Simulation summary

compound & space group & theory & computed band gap [eV] & experimental value \\
\hline
alpha′-Ga$_{2}$S$_{3}$ & Cc & GW (G0W0 from HSE06) & 3.6 & band gap 3.05 eV (monoclinic, single crystal, 300 K, thermoreflectance) \\
VHfGe & I4/mmm & DFT-r2SCAN & 0.0 & - \\